Calculated properties

Formula	Space group	Case	Method	Remark	Result	experiment
AgCuGa4	P4/mmm	Mg substituting for Ag, 1 in 4	TM	-	density of states within about 0.4 eV of the Fermi energy 0.311 states/eV per atom	-
Sr2CdTeO6	C2/m	(010) surface, 8.6 Å film	HSEsol	-	calculated smallest direct gap 2.792 eV	bulk Sr2CdTeO6 (P21/c): band gap 3.8 eV (powder, diffuse reflectance)
tetragonal ZnCuMg<sub>4</sub>	I422, #97	-	PET-MAD-S 1.6 (machine-learned potential)	-	elastic stiffness c44 35.33 GPa; Poisson's ratio ν<sub>H</sub> in the Hill approximation 0.294	-
tetragonal Ga<sub>2</sub>ScLa	P4/mmm, #123	-	HSE06	-	density of states within about 0.4 eV of the Fermi energy 0.453 states/eV per atom	-
monoclinic AuCsNH<sub>3</sub>	C2/c, #15	Ba<sub>Cs</sub> center, sublattice concentration 1/8	PBEsol	doubtful	total spin magnetic moment of the cell 0.250 μ_B; maximum atom-resolved spin moment 0.011 μ_B	-
tetragonal In<sub>3</sub>PdPt<sub>12</sub>	P4/mmm, #123	Mg<sub>In</sub> center (site 1 of 2), sublattice concentration 1/6	SCAN+rVV10	-	density of states within about 0.4 eV of the Fermi energy 0.792 states/eV per atom	-
trigonal AlCu<sub>5</sub>	P3m1, #156	-	r2SCAN	-	density of states within about 0.4 eV of the Fermi energy 0.294 states/eV per atom	-
hexagonal CuAg<sub>3</sub>	P6<sub>3</sub>/mmc, #194	(0001) surface plane, film 9.1 angstroms in thickness	PBEsol	-	E<sub>vac</sub> − E<sub>F</sub> 4.6 eV	-